Q: What does MACE-MPA-0 (machine-learned potential) give for TaW₃Si₈ (C2/m, #12)?
A: The V/N is 13.7 Å³ per atom.

Q: What does BLYP give for bcc Mo?
A: The V/N is 16.5 Å³ per atom.
Experiment gives Mo (Im-3m) a volume of 15.57 Å³/atom (diffraction).

Task: estimate the GGA-PBEsol result for ScN (P6̄m2, #187).
Answer: energy relative to the rock-salt phase 526.3 meV atom⁻¹

Q: What does PET-MAD-S 1.6 (machine-learned potential) give for InGaN₂ (R3̄m, #166)?
A: The enthalpy of formation is -0.02 eV atom⁻¹.

Q: What does LDA give for a 2D form of Sb₄Se₃Te₃ (biaxial in-plane strain ε = -3%)?
A: The hole effective mass (harmonic mean over directions) is 0.197 m_0.

Task: estimate the PET-MAD-S 1.6 (machine-learned potential) result for HfZr6CN6 (Cm) (+0.75% biaxial strain in the (100) plane).
Answer: V/N 12.4 Å³ per atom

Q: What does MACE-MPA-0 (machine-learned potential) give for MnNbO₄ (Cmmm, #65) (remark: not the ground state)?
A: The lowest Γ-point phonon frequency excluding acoustic modes (imaginary reported as negative) is -46.10 cm⁻¹.

Task: estimate the GW (G₀W₀@LDA) result for wurtzite MgO (P63mc).
Answer: calculated lowest direct band-gap energy E_dir 5.794 eV
As measured, MgO (rock salt, Fm-3m) has a band gap of 7.7 eV.

Q: What does GGA-PBEsol give for Ag₅CuSn₂ (Pm, #6) (under uniaxial strain of -1% in the [001] direction)?
A: The a is 5.068 Å, the unit cell dimension b is 4.718 Å, the lattice constant c is 5.831 Å, the ρ_calc is 10.01 g/cm^3, the mean NN distance is 2.847 Å and the shortest Ag–neighbor distance in the first coordination shell is 2.812 Å.

Task: estimate the GW (G₀W₀@PBE) result for AlBP₂ (P4̄m2, #115).
Answer: calculated lowest direct band-gap energy E_dir 1.652 eV

Task: estimate the PET-OMAD-S (machine-learned potential) result for Al3AsSb2 (P3m1).
Answer: bulk modulus 55 GPa

Q: What does r²SCAN give for Tl₂CoF₅ (Cmcm, #63)?
A: The magnetic moment per atom is 0.00 μB/atom.